HSE06 predicts that Bi substituting for Te in Zn2SeTe (I-42d) (1 in 8) has a theoretical largest gap near EF of 1.544 eV and a theoretical occupied-unoccupied gap of 0.000 eV. In experiments on undoped ZnSe0.5Te0.5 (alloy, F-43m), the band gap is 2.3 eV.

HSE12 gives Se-site S (next to 3 Cu and 1 Ge) in Cu2GeSe3 (Cmc2_1) (1 in 18) a theoretical largest gap near EF of 1.162 eV and a theoretical occupied-unoccupied gap of 1.162 eV. As measured, undoped Cu2GeSe3 (monoclinic) has a band gap of 0.78 eV.

HISS predicts that Ba-site Rb in B8 BaO (1 in 18) has a theoretical largest gap near EF of 4.519 eV, a theoretical occupied-unoccupied gap of 0.000 eV, a total spin moment ms of the cell of 1 Bohr magnetons and a maximum local spin moment of 0.082 Bohr magnetons. Measurements on undoped BaO (NaCl structure, Fm-3m) find a band gap of 3.98 eV (2 K, direct, at X).

HSEsol gives Sr2InTaO6 (C2/m) a theoretical largest gap near EF of 5.607 eV and a theoretical occupied-unoccupied gap of 5.607 eV. In experiments on Sr2InTaO6 (P21/c), the band gap is 3.84 eV (powder, diffuse reflectance).

HSE06 gives Ga3Al5As8 (Pmm2) a theoretical largest gap near EF of 2.038 eV and a theoretical occupied-unoccupied gap of 2.038 eV.

HSE06 gives a neutral Cd-site vacancy (site 1 of 2) in MgCd2Zn4S7 (Cm) (28-atom cell) (remark: doubtful: the moment doesn't fit the electron count, so bands are partly filled on this k-mesh) a theoretical largest gap near EF of 2.377 eV, a theoretical occupied-unoccupied gap of 0.000 eV, a total spin moment ms of the cell of 1.501 Bohr magnetons and a maximum local spin moment of 0.397 Bohr magnetons.

HSE06 gives the neutral O interstitial in LiLuS2 (R-3m) (28-atom cell) a theoretical largest gap near EF of 3.048 eV and a theoretical occupied-unoccupied gap of 3.048 eV.

CAM-B3LYP gives Ru-site Os in half-Heusler VRuSb (F-43m) (1 in 8) a theoretical largest gap near EF of 3.472 eV and a theoretical occupied-unoccupied gap of 3.472 eV.

r2SCAN+SOC gives a neutral S-site vacancy (site 2 of 7) in In2Sn3S7 (P2_1/m) (48-atom cell) a theoretical largest gap near EF of 0.833 eV and a theoretical occupied-unoccupied gap of 0.833 eV.

LDA predicts that a neutral As-site vacancy (next to 3 Al and 1 In) in InAl3P2As2 (P3m1) (72-atom cell) (remark: doubtful: the moment doesn't fit the electron count, so bands are partly filled on this k-mesh) has a theoretical largest gap near EF of 0.607 eV and a theoretical occupied-unoccupied gap of 0.000 eV.

DD-r2SCANH predicts that vanadium-site Ir in ScVO4 (C2/c) (1 in 4) has a theoretical largest gap near EF of 1.897 eV, a theoretical occupied-unoccupied gap of 1.897 eV, a total spin moment ms of the cell of 2 Bohr magnetons and a maximum local spin moment of 1.174 Bohr magnetons. In experiments on undoped ScVO4 (I41/amd), the optical gap is 3.49 eV (77 K, lowest band of the luminescence excitation spectrum).

DD-r2SCANH gives Ta2O5 (Cmmm) a theoretical largest gap near EF of 4.360 eV and a theoretical occupied-unoccupied gap of 4.360 eV. In the lab, Ta2O5 (phase not stated) shows a band gap of 4.1 eV (approximate value).

HSE06 predicts that a neutral F-site vacancy in BaSnF6 (Fm-3m) (32-atom cell) has a theoretical largest gap near EF of 3.841 eV, a theoretical occupied-unoccupied gap of 1.945 eV, a total spin moment ms of the cell of 1 Bohr magnetons and a maximum local spin moment of 0.409 Bohr magnetons.

HSE06 predicts that Sb-site Pb in Rb2SbF5 (Cmcm) (1 in 4) has a theoretical largest gap near EF of 4.274 eV, a theoretical occupied-unoccupied gap of 1.649 eV, a total spin moment ms of the cell of 1 Bohr magnetons and a maximum local spin moment of 0.179 Bohr magnetons.

r2SCANh gives Rh2O3(II)-type Fe2O3 (Pbcn) a theoretical largest gap near EF of 1.700 eV, a theoretical occupied-unoccupied gap of 1.700 eV and a maximum local spin moment of 4.148 Bohr magnetons. Experiment gives Fe2O3 (hematite (corundum type), R-3c) a band gap of 2.0 eV (literature experiment). Experiment gives Fe2O3 (α, R-3c) an ordered moment of 4.9 μB (for Fe, 4.2 K).

r2SCAN+D4 gives a nanosheet of SiAs a theoretical largest gap near EF of 2.036 eV and a theoretical occupied-unoccupied gap of 2.036 eV.